First-principles data

Ca2Ga2As (space group P-3m1) / r2SCAN / volume per atom 23.3 Å3/atom
KLiP2O6 (space group P21/c) / r²SCAN+rVV10 / volume per atom 13.5 Å3/atom; vs expt.: volume 13.83 Å³/atom (diffraction)